First-principles data

## AlSbSiS (P3m1)
rev-vdW-DF2 results
shear modulus (Hill average): 16.70 GPa
Young's modulus (Hill average): 41.91 GPa
elastic constant C11: 98.94 GPa
elastic constant C12: 23.14 GPa
elastic constant C13: 11.72 GPa

## lithium hexafluorogermanate (P-31m, #162)
PBEsol results
static permittivity: 7.7

## CuPdScY (F-43m, #216)
r²SCAN+D3(BJ)-ATM results
computed band gap: 0.00 eV

## CdAg2SiO4 (I-42m, #121)
PBEsol results
volume: 13.9 Å³/atom

## SrAlSiO4F (C2/c)
LDA results
remark: doubtful
hole mass (harmonic mean over directions): 1.998 m_e

## Ga2InBP4 (R3m, #160), same cell size and shape as InGa2BAs4
PBEsol results
remark: without LO-TO splitting
top optical phonon: 650 cm-1

## Al3As2Sb (P3m1, #156), at 4 gigapascals
r2SCAN results
volume: 23.7 Å³/atom

## AlAuS2 (I4/mcm, #140), same cell size and shape as InAlS2
HSE06 results
remark: without LO-TO splitting
top optical phonon: 483 cm-1

## ScAuGe (P63mc), -1% uniaxial strain along [11-20]
HSE06 results
volume: 18.6 Å³/atom
experiment: unstrained ScAuGe (P63mc): volume 18.34 Å³/atom (diffraction)

## Tl2NaKO2 (Cm, #8)
r²SCAN+D3(BJ)-ATM results
volume: 21.4 Å³/atom

## Ag5Sn (C2)
PET-OMAD-S (machine-learned potential) results
volume: 17.5 Å³/atom

## Al2Ga3P4As (R3m, #160)
GFN1-xTB (tight binding) results
bulk modulus: 67 GPa